DFT results

Mn<sub>2</sub>PtNi [Cmmm] | PBEsol | cell volume per atom: 13.3 Å³ per atom
Ga2Al2SnO8 [C2/m], +2% biaxial strain in the (001) plane | SevenNet-0 (machine-learned potential) | cell volume per atom: 11.6 Å³ per atom
Ge<sub>9</sub>Si<sub>5</sub> [R3m] | Tersoff (force field) | cell volume per atom: 21.7 Å³ per atom
HfNb<sub>3</sub>O<sub>8</sub> [I-42m] | PBEsol | cell volume per atom: 10.5 Å³ per atom
Rb<sub>4</sub>HfPtBr<sub>12</sub> [P-3m1] | PBEsol | cell volume per atom: 33.3 Å³ per atom
Ta2NbRu3 [P4/mmm], -3% biaxial strain in the (001) plane | PET-OMAD-S (machine-learned potential) | cell volume per atom: 15.2 Å³ per atom
WPtSe4 [P2/m], at 1.5 GPa | rVV10 | cell volume per atom: 21.9 Å³ per atom
Na<sub>2</sub>O [Pn-3m] | PBE+D3 | cell volume per atom: 21.1 Å³ per atom; vs lab value: Na2O (Fm-3m): volume 14.25 Å³/atom (diffraction)